DFT results

r²SCAN predicts that CdBe4S2Se3 (Imm2) (remark: doubtful) has a m_e* of 0.48 m_0. PBEsol+DMFT predicts that ZnCuSi2O6 (R3) has a largest paramagnetic-state d-shell local moment at long times of 0.930 μB and a maximum instantaneous local moment of a d shell of 0.966 μB. GGA-PBEsol gives Ir₁₂Co₂Ni (I4/m) (under biaxial strain of -0.8% in the (001) plane) an electronic density of states near the Fermi level (within about 0.4 eV) of 1.116 states/eV per atom, a spin polarization around the Fermi energy of -1.86 %, a largest on-site spin moment of 1.135 μB, an E_strain of 3.217 meV/atom and an average in-plane stress (σ_xx + σ_yy)/2 (tensile > 0) of -4.785 GPa. CAM-B3LYP predicts that Lu₂S₃ (Pnma) (using the Sb₂S₃ cell parameters) has a calculated minimum direct band gap of 5.412 eV and a median optical excitation energy of 9.111 eV. GGA-PBEsol predicts that GaBPAs (R3m) (under biaxial strain of +2.4% in the (0001) plane) has an E_strain of 12.88 meV/atom and an average in-plane stress (σ_xx + σ_yy)/2 (tensile > 0) of 5.152 GPa. DFT-LDA gives MnPd8 (I4/mmm) (-1.5% biaxial strain in the (110) plane) an electronic density of states near the Fermi level (within about 0.2 eV) of 1.487 states/eV per atom, a spin polarization around the Fermi energy of 16.28 % and a largest on-site spin moment of 3.697 μB. TM predicts that MnPt₂Ni₃ (Pmmm) (4 GPa) has a net magnetization of 1.03 Bohr magnetons per atom. r2SCAN+SOC predicts that NbPt₃ (Pm3̄m) (-0.75% strain applied along the [001] axis) has a volume per atom of 15.6 Å^3/atom. As measured, unstrained NbPt3 (P21/m) has a volume of 15.35 Å³/atom (diffraction). GGA-PBEsol predicts that La3Au2Sn4 (C2/m) has an electronic density of states near the Fermi level (within about 0.2 eV) of 0.517 states/eV per atom, a Hill-averaged shear modulus G_H of 33.25 GPa, a VRH-averaged elastic modulus E of 85.73 GPa, a Poisson's ratio (Voigt–Reuss–Hill average) of 0.289, a longitudinal sound speed in the polycrystalline material of 3.568 km/s and a transverse acoustic velocity v_T in polycrystalline form of 1.943 km/s. r2SCAN+D3(BJ)+SOC predicts that S (R3̄m) (1.5 GPa) has a calculated E_gap of 0.00 eV. As measured, S (native sulfur, Fddd) at ambient pressure has a band gap of 2.6 eV (approximate). GGA-PBEsol predicts that GeBi2Se4 (R-3m) (+0.8% biaxial strain in the (0001) plane) has an electronic density of states near the Fermi level (within about 0.2 eV) of 0.431 states/eV per atom, an E_strain of 0.572 meV/atom and an average in-plane stress (σ_xx + σ_yy)/2 (tensile > 0) of 0.400 GPa. GGA-PBEsol predicts that GeMg₄O₅ (I4/mmm) (5 GPa) has a n at 589 nm of 2.137, a n at 193 nm of 2.169 and an Im(ñ) at 193 nm of 0.921. GGA-PBEsol gives LuAg₂ (P6/mmm) (using the LuIn₂ cell parameters) an electronic density of states near the Fermi level (within about 0.2 eV) of 0.743 states/eV per atom and an avg. Fermi velocity v_F of 5.390 10⁵ m/s. DFT-LDA gives Hf6Zn4CdSi (Cmmm) (remark: doubtful: it includes the strain energy of another functional's geometry) a formation energy of -0.23 eV per atom. r²SCAN gives Hf₂VIn (P4/mmm) (under biaxial strain of +1% in the (001) plane) (remark: doubtful: two programs disagree under PBEsol) an Im(ñ) at 589 nm of 2.338. GGA-PBEsol gives SnGe₃O₈ (C2/m) (-1% strain applied along the [100] axis) a volume per atom of 10.1 Å^3/atom.